Simulation summary

Task: estimate the HSE12s result for tetragonal Sc2ZrIn in #123.
Answer: elastic tensor component C13 66.63 GPa, elastic tensor component C33 87.88 GPa, elastic tensor component C44 84.34 GPa, Poisson's ratio (Voigt–Reuss–Hill average) 0.248, longitudinal sound speed in the polycrystalline material 5.107 km s⁻¹ and transverse sound velocity v_t of the polycrystalline aggregate 2.955 km s⁻¹

Task: estimate the r²SCAN result for MnFeCo2Ni4 in Pmm2 (on the lattice of MnFePd2Ni4).
Answer: mean NN distance 2.560 Å and mean Co-site bond distance (CN = 12) 2.586 Å

Task: estimate the mBEEF result for tetragonal Co3Al2Si in #123 (spins alternating (110) planes).
Answer: D(E) averaged from about 0.4 eV below to about 0.4 eV above E_F 0.450 states/eV per atom and max. atomic spin moment m_s 0.743 Bohr magnetons

Task: estimate the rev-vdW-DF2 result for rhombohedral As8Te3 in #166 (at 2 GPa) (remark: doubtful: the k-mesh, or the interpolation on it, may be too coarse).
Answer: D(E) averaged from about 0.4 eV below to about 0.4 eV above E_F 0.225 states/eV per atom

Task: estimate the PBEsol result for cubic Ag15P4S16Cl3 in #220 (+3% biaxial strain in the (110) plane).
Answer: lowest q = 0 optical phonon frequency ν_opt (minus sign if imaginary) 21.54 cm⁻¹

Q: What does PBEsol give for Pt2Co3Si4 in P3m1?
A: The D(E) averaged from about 0.2 eV below to about 0.2 eV above E_F is 0.606 states/eV per atom.

Task: estimate the PBEsol result for orthorhombic SrV10O15 in #64 (+3% uniaxial strain along [010]).
Answer: cell volume per atom 9.8 Å³ per atom
In experiments on unstrained SrV10O15 (Cmce), the volume is 10.29 Å³/atom (diffraction).

Q: What does r²SCAN give for monoclinic BaSrMgLaTe4 in #10?
A: The D(E) averaged from about 0.2 eV below to about 0.2 eV above E_F is 0.374 states/eV per atom, the shear modulus (VRH average) is 21.64 GPa, the aggregate Young's modulus Y (VRH) is 55.25 GPa, the Poisson's ratio (Voigt–Reuss–Hill average) is 0.277, the longitudinal sound speed in the polycrystalline material is 3.632 km s⁻¹ and the transverse sound velocity v_t of the polycrystalline aggregate is 2.018 km s⁻¹.